First-principles data

Calculations on Pt4NiCu3 (P4/mmm) (-1.5% uniaxial strain along [100]) with PBEsol yield a density of states within about 0.2 eV of the Fermi energy of 0.963 states/eV per atom, a spin polarization near EF of -24.63 %, a largest single-site spin moment (m_max) of 0.762 μB, a strain energy of 1.466 meV/atom and a stress along the uniaxial loading direction (positive for tension) of -2.200 GPa.
With GAM, we obtain for HgAl2Po4 (I-4) (+1% biaxial strain in the (001) plane) a mean atomic volume of 40.2 Å3/atom.
Calculations on cubic LaAgO3 (Pm-3m) with r2SCAN yield a formation energy from the elements of -1.76 eV atom⁻¹.
Calculations on trigonal Al3P2As (P3m1) with PBEsol yield a static dielectric constant ε0 of 10.9.
Calculations on tetragonal UCuP2 (I4/mmm) ((001) biaxial strain, ε = +1.5%) with HSE06 yield a magnetization M of 0.51 μB/atom. Experimentally, UCuP2 (I4/mmm) has a net moment of 0.245 μB/atom (by magnetic measurements, on a single crystal).
Calculations on ScHfYTi5 (Amm2) (on the lattice of ScHfZrTi5) with r2SCAN yield a density of states within about 0.2 eV of the Fermi energy of 0.831 states/eV per atom.
Calculations on tetragonal Co4Ga3Ge (P4/mmm) with PET-OMat-S (machine-learned potential) yield an elastic stiffness coefficient c44 of 70.37 GPa, a νH of 0.370, a speed of sound (longitudinal, polycrystalline) of 5.011 km s⁻¹, a polycrystalline transverse sound velocity of 2.277 km s⁻¹ and a θD^el of 332.8 K.
With vdW-DF-C09, we obtain for monoclinic H2MnO2 (C2/m) (-3% biaxial strain in (001), no Poisson relaxation) a magnetization M of 0.00 μB/atom.